Calculations on rhombohedral HgZn3STe3 (R3m) (in the HgCd3STe3 lattice) with DFT (r2SCAN) (remark: without LO-TO splitting) yield a highest-frequency Γ mode without LO–TO splitting of 259 cm⁻¹.
Calculations on rhombohedral CdHg4SeTe4 (R3m) ((11-20) biaxial strain, ε = +4.5%) with DFT (r2SCAN) (remark: without LO-TO splitting) yield a highest-frequency Γ mode without LO–TO splitting of 159 cm⁻¹.
With DFT (r2SCAN), we obtain for L12 Fe3Pt (Pm-3m) (+1.2% biaxial strain in the (110) plane) (remark: without LO-TO splitting) a highest-frequency Γ mode without LO–TO splitting of 284 cm⁻¹.
Calculations on hexagonal aluminum nitride (P6_3/mmc) with hybrid DFT (HSE06) (remark: without LO-TO splitting) yield a highest-frequency Γ mode without LO–TO splitting of 807 cm⁻¹. Experiment gives AlN (F-43m) a highest zone-centre phonon of 646 cm⁻¹ (film, infrared spectroscopic ellipsometry).
With DFT (PBEsol), we obtain for monoclinic magnesium selenide (P2_1/m) (under an applied pressure of 1.5 GPa) (remark: without LO-TO splitting) a highest-frequency Γ mode without LO–TO splitting of 363 cm⁻¹.
With DFT (r2SCAN), we obtain for monoclinic zinc molybdate (P2_1/c) (under biaxial strain of -1.5% in the (001) plane, other dimensions fixed) (remark: without LO-TO splitting) a highest-frequency Γ mode without LO–TO splitting of 1008 cm⁻¹. In experiments on unstrained ZnMoO4 (P2/c), the highest zone-centre phonon is 878 cm⁻¹ (powder, FT-Raman).
Calculations on cubic TaMn (Pm-3m) with hybrid DFT (HSE06) (remark: without LO-TO splitting) yield a highest-frequency Γ mode without LO–TO splitting of 243 cm⁻¹.
With hybrid DFT (HSE06), we obtain for ScPtRh2 (P4/mmm) (at 10 GPa) (remark: without LO-TO splitting) a highest-frequency Γ mode without LO–TO splitting of 268 cm⁻¹.
With DFT (r2SCAN), we obtain for orthorhombic InAl4N5 (Imm2) ((001) biaxial strain, ε = -2%) (remark: without LO-TO splitting) a highest-frequency Γ mode without LO–TO splitting of 814 cm⁻¹.
With DFT (r2SCAN), we obtain for omega-titanium (remark: without LO-TO splitting) a highest-frequency Γ mode without LO–TO splitting of 235 cm⁻¹.
Calculations on orthorhombic aluminum niobate (Pnc2) with DFT (r2SCAN) (remark: without LO-TO splitting) yield a highest-frequency Γ mode without LO–TO splitting of 883 cm⁻¹.
With GFN1-xTB (tight binding), we obtain for hexagonal SiSn (P6_3mc) ((0001) biaxial strain, ε = -2%) (remark: without LO-TO splitting) a highest-frequency Γ mode without LO–TO splitting of 371 cm⁻¹.
Calculations on Pb4SeTe3 (Cmmm) with DFT-LDA (remark: without LO-TO splitting) yield a highest-frequency Γ mode without LO–TO splitting of 118 cm⁻¹.
With DFT (PBEsol), we obtain for tetragonal lanthanum copper oxytelluride (P4/nmm) (remark: without LO-TO splitting) a highest-frequency Γ mode without LO–TO splitting of 403 cm⁻¹.
Calculations on tetragonal K2AlTlTe4 (I-42m) with SevenNet-0 (machine-learned potential) (remark: without LO-TO splitting) yield a highest-frequency Γ mode without LO–TO splitting of 271 cm⁻¹.
Calculations on tetragonal FeRh2In (P4/mmm) (under an applied pressure of 3 GPa) with DFT (r2SCAN) (remark: without LO-TO splitting) yield a highest-frequency Γ mode without LO–TO splitting of 253 cm⁻¹.